Crystal & Symmetry & System & lab value & Method & Volume per atom [Å³ per atom] \\
\hline
Au$_{3}$Pd$_{2}$Ir & C2/m, #12 & - & - & PBEsol & 16 \\
Ag & Fm-3m, #225 & uniaxial strain ε = +3.6% along [110] & unstrained Ag (Fm-3m): volume 16.87 Å³/atom (diffraction) & PBE & 18 \\
MoNbTi$_{2}$Zr$_{4}$Si$_{8}$ & Cm, #8 & - & - & PBE & 16 \\
CdPbS$_{2}$ & R-3m, #166 & - & - & PBEsol & 23 \\